Computed values

tetragonal Li6VBr4Cl4 in I4/mmm, #139 by rSCAN → calculated bandgap 2.4 eV
MoSSe, isolated sheet by DFT (PBEsol) → ionization potential (IP) 5.6 eV
NaCl-type CaTe by HSE06 hybrid DFT → calculated bandgap 2.2 eV; vs expt.: optical gap = 4.1 eV
GaF3 in R-3c by PBE0@PBE → calculated bandgap 7.7 eV; vs expt.: band gap = 9.8 eV
GaAl3As4 in Pm by MS2 → calculated largest eigenvalue gap in the neighborhood of the Fermi level 1.754 eV, calculated gap between the highest occupied and lowest unoccupied levels 1.754 eV; vs expt.: Ga0.25Al0.75As (alloy, F-43m): band gap = 2.0 eV (300 K, indirect, Schottky barrier photoresponse)
trigonal In3AlN4 in P3m1, #156 by r2SCANh → calculated largest eigenvalue gap in the neighborhood of the Fermi level 1.210 eV, calculated gap between the highest occupied and lowest unoccupied levels 1.210 eV
trigonal Ti2HfCN2 in P3m1, #156, N_C^{0}, 24-atom host supercell by DFT (PBE) → average outward breathing displacement of the defect's nearest neighbours 0.014 Å, maximum host-atom displacement 0.025 Å
cubic KNa in Pm-3m, #221 by DFT (PBEsol) → calculated density 0.993 g cm⁻³, mean nearest-neighbour distance 4.070 Å, average distance d_avg from K to the 8 nearest atoms 4.070 Å, average distance d_avg from Na to the 8 nearest atoms 4.070 Å
monoclinic PdHg2Al in Pm, #6 by DFT (PBEsol) → electronic density of states near the Fermi level (within about 0.4 eV) 0.338 states/eV per atom
trigonal Al2AsP (11-20) surface in P3m1, #156, 7.9 Å thick by HSE06@PBE → electron affinity 3.6 eV
HfZrO4 in I41/a by DFT (PBE) → V/N 11 A^3/atom
orthorhombic Al4ZrTiO10 in Amm2, #38 by DFT-LDA → V/N 10 A^3/atom
rhombohedral MgZn4Te5 in R3m, #160 by PET-OMat-S (machine-learned potential) → bulk modulus K 39 GPa
orthorhombic CoRu (001) surface in Cmcm, #63, 9.8 Å thick by DFT (PBEsol) → work function Φ 5.2 eV
orthorhombic MgZnSiO4 in Imma, #74, O_i^{0}, 28-atom host supercell by r2SCAN meta-GGA → maximum host-atom displacement 1.116 Å
cubic Zr4CN3 in Pm-3m, #221 by DFT (PBEsol) → electronic density of states near the Fermi level (within about 0.4 eV) 0.307 states/eV per atom
orthorhombic Na2MnCl4 in Pbam, #55 by DFT (PBE) → maximum local spin moment 4.465 Bohr magnetons
tetragonal ScZrCu2 (110) surface in P4/mmm, #123, 9.0 Å thick by DFT (PBEsol) → γ_surf 1.5 J/m^2
GdRuPdSi2 in I-4m2, (100) surface, 4.1 Å film by DFT (PBE) → mean nearest-neighbour distance 2.438 Å, geometric slab thickness excluding atomic radii 2.429 Å, minimum nearest-neighbour distance 2.355 Å
rhombohedral Cd2HgZn2S5 (11-20) surface in R3m, #160, 6.0 Å thick by DFT-LDA → electron affinity 4.3 eV
Nb3CN2 in Amm2, (010) surface, 13.7 Å film by r2SCAN meta-GGA → work function Φ 4.3 eV
rhombohedral K2ClI (11-20) surface in R-3m, #166, 9.1 Å thick by HSE06@PBE → electron affinity 1.3 eV
trigonal PtSeTe in P3m1, #156 by PBE+D3(BJ) → electronic density of states near the Fermi level (within about 0.4 eV) 0.333 states/eV per atom
rock salt GaN (001) surface, 6.3 Å thick by r2SCAN meta-GGA → electron affinity 4.6 eV; vs expt.: GaN (P63mc): electron affinity = 4.1 eV (n-type)
monoclinic SnSSe in P2_1/m, #11, isolated sheet, 2 ML by HSE06@PBE → calculated bandgap 1.6 eV; vs expt.: SnSSe (alloy, P-3m1): band gap = 1.59 eV (nanostructure, diffuse reflectance)
orthorhombic LiCuBr2 (100) surface in Pmn2_1, #31, 6.0 Å thick by HSEsol → ionization potential (IP) 6.5 eV
BiSb3O4Br4, Sn substituting for Sb (site 2 of 2) in a sheet, 1 in 6 by DFT-LDA → calculated largest eigenvalue gap in the neighborhood of the Fermi level 0.756 eV, calculated gap between the highest occupied and lowest unoccupied levels 0.101 eV
rhombohedral Ca2N (11-20) surface in R-3m, #166, 8.9 Å thick by DFT (PBEsol) → work function Φ 2.4 eV; vs expt.: Ca2N (R-3m): work function = 2.6 eV (photoemission)
rhombohedral RuNi (11-20) surface in R-3m, #166, 6.5 Å thick by r2SCAN meta-GGA → electronic density of states near the Fermi level (within about 0.2 eV) 1.638 states/eV per atom
tetragonal Fe4PbAs in P4mm, #99 by DFT (PBEsol) → V/N 15 A^3/atom
orthorhombic Hf2ZrTiO8 in C222, #21 by r2SCAN meta-GGA → calculated bandgap 3.5 eV
orthorhombic GeS, isolated sheet, 3 ML by DFT-LDA → ionization potential (IP) 5.2 eV; vs expt.: GeS (orthorhombic (GeS-type, Pnma)): ionisation energy = 5.7 eV (photoemission)